DFT results

Ag2Be2SnS5 (space group Pna21) by r²SCAN+rVV10 → density 4.40 g cm⁻³, energy relative to competing phases 71 meV per atom, cohesive energy 3.92 eV per atom
(10-10)-oriented Na₆Cd₂O₂(O₂)₃ surface (space group P3m1, trigonal) by r²SCAN+rVV10 → surface energy σ 0.77 J/m^2
yttrium copper germanide (YCu₃Ge₂) (space group P6/mmm, hexagonal) by DFT-r2SCAN → density 7.38 g cm⁻³, energy relative to competing phases 200 meV per atom, cohesive energy 4.19 eV per atom, total DOS at the Fermi energy 0.33 per eV per atom
NiGeWO6 (space group Pbcn) by r²SCAN+U → ΔH_f -1.91 eV per atom
AlC (space group P63/mmc) by r²SCAN+rVV10 → density 2.83 g cm⁻³, energy relative to competing phases 68 meV per atom, cohesive energy 5.86 eV per atom
GeIrO₃ (space group P-1, triclinic) by DFT-r2SCAN (remark: the magnetic order is undecided) → total magnetic moment per atom 0.00 μ_B/atom
barium iron titanium oxide (BaFe₂TiO₆) (space group R3m, rhombohedral) by r²SCAN+U → largest atomic magnetic moment 3.95 μ_B, volume magnetization μ_0M 0.12 T, FM stabilisation energy against the most favourable competing order -139 meV per magnetic atom
Y3RuSb4 (space group P-3m1) by r²SCAN+rVV10 → mean atomic volume 26.5 Å³ per atom
cesium lead cadmium selenide (Cs₂PbCdSe₄) (space group C2, monoclinic) by DFT-r2SCAN → ΔH_f -0.89 eV per atom
Cr2Mn3H5 (space group P-3m1) by DFT-r2SCAN → mean atomic volume 7.3 Å³ per atom
CaFeScO4 (space group Pmc21) by r²SCAN+U → ΔH_f -2.97 eV per atom
barium lanthanum antimonide (Ba₃La₂Sb₄) (space group C2/c, monoclinic) by DFT-r2SCAN → total magnetic moment per atom 0.00 μ_B/atom
rubidium calcium sulfide (RbCaS) (space group P4/nmm, tetragonal) by DFT-r2SCAN → calculated electronic band gap 0.00 eV
Na2Mg3Pb2 (space group Ibam), pair: Mg Na by a learned potential, in random cells that it relaxed and DFT didn't → MLFF-predicted energy of ordering for MLFF-relaxed structures not relaxed in DFT 54 meV per atom
Cu2ZnGa (space group Pmn21), no spin by DFT-r2SCAN → density 8.51 g cm⁻³, cohesive energy 3.12 eV per atom, total DOS at the Fermi energy 0.228 per eV per atom
CaTa2Ni4 (space group I4/mmm) by DFT-r2SCAN → mean atomic volume 15.1 Å³ per atom
CuO (space group C2/c) by r²SCAN+U → largest atomic magnetic moment 0.64 μ_B, volume magnetization μ_0M 0.00 T, FM stabilisation energy against the most favourable competing order -51 meV per magnetic atom; vs expt.: CuO (monoclinic tenorite, AF1 collinear AFM phase, C2/c): ordered moment = 0.68 μB (for Cu, neutron diffraction)
titanium manganese iron nitride (Ti₃MnFe₂N) (space group Fd-3m, cubic), (100) surface by DFT-r2SCAN → surface energy σ 2.79 J/m^2
ordered BaGe₀.₅Si₀.₅P₂ (space group P2₁/m, monoclinic) by DFT-r2SCAN → ΔH_f -0.61 eV per atom
bismuth scandium telluride (BiScTe₃) (space group R3m, rhombohedral) by r²SCAN+rVV10 → total magnetic moment per atom 0.00 μ_B/atom
Cr2SiBi (space group C2/m) by r²SCAN+rVV10 → total magnetic moment per atom 0.00 μ_B/atom
(10-10)-oriented D019 TiCo₃ surface by DFT-r2SCAN → surface energy σ 2.27 J/m^2
ZnGaAlAs2S (space group Pmn21) by DFT-HSE06 → ΔH_f -0.67 eV per atom
NbO(PO₄) (niobium oxide phosphate) (space group Pnma, orthorhombic) by DFT-r2SCAN → density 3.69 g cm⁻³, energy relative to competing phases 11 meV per atom, cohesive energy 6.12 eV per atom